1. VP$_4$ (vanadium tetraphosphide) [No. 15]: DFT (r2SCAN) lattice constant a 5.248 Å, lattice constant b 10.96 Å, lattice constant c 5.847 Å, density 3.688 g/cm³, mean distance to the nearest neighbour 2.239 Å, β of the conventional cell 110.6 °; vs experiment: a = 5.259, b = 10.997, c = 5.879 Å (structure refinement, on the paper's own axes)
2. CuMg$_2$Ti [No. 139]: DFT (r2SCAN) resistivity from phonons at 300 K (in the basal plane) 38.21 μΩ cm, resistivity from phonons at 300 K (along c) 46.73 μΩ cm, electron-phonon coupling constant λ 0.365, electrons' mean free path at 300 K 5.902 nm